Computed values

- Sc12Co6Sn (space group Im-3): r²SCAN highest magnetic moment on any atom 0.70 μB, volume magnetization μ0M 0.01 T, spin polarization ratio at the Fermi energy (absolute value) 15 %, energy of the lowest non-ferromagnetic order relative to the ferromagnetic state 6 meV per magnetic atom
- monoclinic SnCa4Se4S (space group C2/m), point defect H_i: the study of a defect (r²SCAN, against HSE06's band edges) ΔEf of the defect at midgap under optimal growth conditions for its formation 1.73 eV
- monoclinic Rh2AcSi2 (space group P2_1/c): r²SCAN enthalpy of formation -1.07 eV/atom
- orthorhombic lithium indium oxide (space group Pmm2): HSE calculated bandgap energy 2.92 eV [experimental value: LiInO2 (tetragonal, I41/amd): band gap = 4.0 eV (powder, UV-vis diffuse reflectance)]
- phenacite-type zinc germanate, point defect Cu_i: r²SCAN partial atomic volume of a single added Cu atom 7.6 Å^3, change in total magnetization of the cell upon insertion of one Cu atom 0.00 μB
- orthorhombic KCsSe2 (space group Pmc2_1): r²SCAN+rVV10 mass density 4.15 g/cm³, decomposition energy ΔEd (compound minus competing phases) 10 meV per atom, cohesive energy of the solid 2.91 eV/atom
- SiN (space group P63/mmc): r²SCAN B0 83 GPa
- Y3Ni2CuSi5S (space group Pmmn), (001) surface, no spin: r²SCAN surface energy γ 0.36 J/m^2